Computed values

cuprite-type silver(I) oxide | DFT (PBEsol) | mean atomic volume 17.5 Å³ per atom; vs measured: volume 17.98 Å³/atom (diffraction)
ordered Hg0.5Zn0.5Se0.375S0.125Te0.5 (Pm) | PET-MAD-S 1.6 (machine-learned potential) | mean atomic volume 28.4 Å³ per atom
Ga13C2 (R-3m) | PBE+D3(BJ) | mean atomic volume 19.8 Å³ per atom
ThHg2 (P63/mmc) | DFT (PBEsol) | mean atomic volume 24.9 Å³ per atom; vs measured: volume 24.96 Å³/atom (diffraction)